LDA gives rock-salt LaTe a volume of 32.3 Å³/atom. In the lab, it shows a volume of 32.91 Å³/atom (diffraction).

PET-OMAD-S (machine-learned potential) predicts that InGa4AlP6 [P3m1, #156] has a volume of 21.0 Å³/atom.

WC predicts that Ga3Al2As2Sb3 [Imm2, #44] (+5.4% shear strain between [001] and [010]) has a calculated smallest direct gap of 0.250 eV.

LAK predicts that C [Fd-3m, #227] has a volume of 5.7 Å³/atom. As measured, C (Fd-3m) has a volume of 5.67 Å³/atom (303 K, diffraction).

GGA-PBE predicts that scheelite LaNbO4 (+1.5% biaxial strain in the (001) plane, other dimensions held) has a calculated band gap of 4.11 eV. Measurements on LaNbO4 (C2/c) find an optical gap of 4.35 eV (from a fit that allows for excitons, at an unstated temperature, by diffuse reflectance, on a powder).

GGA-PBEsol predicts that Ni3Cu3Sn2 [Amm2, #38] (-1.5% biaxial strain in the (001) plane) has a longest distance from Sn to its first shell of neighbours of 2.719 Å and a strain normal to the (001) plane of 1.681 %.

r²SCAN predicts that HfZrTi2N4 [Pmmm, #47] (-0.8% biaxial strain in the (010) plane) (remark: without LO-TO splitting) has a highest zone-center phonon of 640 cm-1.

LDA predicts that LiAgIn2S4 [I-4] has a formation energy of -0.77 eV/atom.

GGA-PBEsol gives ordered Ta0.4Nb0.6N [R-3m, #166] (at 20 GPa) a volume of 10.0 Å³/atom.

MACE-MPA-0 (machine-learned potential) predicts that Co3Ni2Si10 [C2/m, #12] has a volume of 13.1 Å³/atom.

PET-OMat-S (machine-learned potential) predicts that La2NiSiO6 [P4/mmm, #123] has a bulk modulus of 175 GPa.

HSE06@PBE predicts that SiO2 [Imma] (+1.6% biaxial strain in the (100) plane, other dimensions held) has a calculated band gap of 7.08 eV. In experiments on unstrained SiO2 (quartz, P3121), the band gap is 9.0 eV (approximate).

HSE06@PBE predicts that ordered Ga0.75Al0.25As [Cm, #8] has a calculated smallest direct gap of 1.473 eV. Experimentally, Ga0.75Al0.25As (alloy, F-43m) has a band gap of 1.81 eV (film, 300 K, direct, reflectivity).

PBE+D3(BJ) gives InGaSSe [R3m] (+3% uniaxial strain along [11-20]) a hole mass (harmonic mean over directions) of 0.201 m_e, an energy relative to the unstrained cell of 4.686 meV/atom and a uniaxial stress, positive in tension of 1.992 GPa.

GGA-PBEsol gives Ru2Ir2Co [R3m, #160] (+1.5% uniaxial strain along [0001]) a volume of 13.3 Å³/atom.

LDA gives SnSi5 [C2/m] (+3% biaxial strain in the (100) plane, other dimensions held) (remark: doubtful: the gap is so narrow that the bands may be inverted) a hole mass (harmonic mean over directions) of 0.162 m_e.

r²SCAN gives Ga2NbSbO8 [Cm, #8] a mean distance from the Ga site to its 6 nearest neighbours of 1.998 Å.

PBE+D3(BJ) predicts that In3PSb2 [I-4m2] (+1.5% biaxial strain in the (001) plane) has a lowest optical phonon at the zone centre (negative if imaginary) of 34.82 cm⁻¹.

PBEsol+D3(BJ) predicts that NaCdHBr2 [Pmmm, #47] (on the lattice of NaZnHBr2) has a hole mass (harmonic mean over directions) of 0.695 m_e.

PBE+D3(BJ) gives MgZnSiO4 [Imma, #74] (remark: doubtful: it includes the strain energy of another functional's geometry) a formation energy of -2.42 eV/atom.

PBE+D3(BJ) gives WTaS4 [P-3m1, #164] a density of 7.540 g/cm³, a mean distance to the nearest neighbour of 2.437 Å, a lattice constant a of 3.228 Å, a lattice constant c of 24.07 Å and a mean distance from the Ta site to its 6 nearest neighbours of 2.452 Å.

r²SCAN gives Ti4AlC2As [P-6m2, #187] (+1% uniaxial strain along [1-100]) a volume of 13.7 Å³/atom.

MACE-MPA-0 (machine-learned potential) predicts that CrTiMoN3 [P3m1, #156] has a bulk modulus of 235 GPa.

PBE+D3(BJ) gives Cs4MgAs2Cl12 [R-3m, #166] (+1% biaxial strain in the (10-10) plane, other dimensions held) a calculated smallest direct gap of 3.171 eV.

MACE-MPA-0 (machine-learned potential) predicts that Co2P [Fm-3m, #225] (on the lattice of Rh2P) has a lowest optical phonon at the zone centre (negative if imaginary) of 172.1 cm⁻¹.

HSE06@PBE gives PdZnP4 [Pc, #7] (-1% uniaxial strain along [001]) a calculated smallest direct gap of 1.399 eV.

GGA-PBE predicts that NaKH2S2 [Pccm] (on the lattice of NaAgH2S2) has a mean distance to the nearest neighbour of 1.826 Å and a mean distance from the K site to its 8 nearest neighbours of 2.966 Å.

r²SCAN gives Pd3Nb2Se8 [Pbam, #55] (+2% biaxial strain in the (001) plane, other dimensions held) a mean distance to the nearest neighbour of 2.482 Å, a shortest distance from Se to its first shell of neighbours of 2.453 Å and a longest distance from Se to its first shell of neighbours of 2.694 Å.

GGA-PBEsol predicts that NiTi2 [Fm-3m, #225] has a volume of 16.0 Å³/atom. Experimentally, NiTi2 (Fd-3m) has a volume of 14.94 Å³/atom (diffraction).

PET-OMat-S (machine-learned potential) gives TaW2MoSe8 [Pmm2, #25] (remark: doubtful: it includes the strain energy of another functional's geometry) a formation energy of -0.62 eV/atom.

GGA-PBEsol predicts that Hf2GeTiO8 [P-4m2, #115] (on the lattice of Hf2ZrTiO8) has a mean distance to the nearest neighbour of 1.984 Å and a mean distance from the Ge site to its 4 nearest neighbours of 1.966 Å.

GGA-PBE gives Ge6Si5C [P3m1] (at 20 GPa) a density of states within about 0.4 eV of the Fermi level of 0.114 states/eV per atom.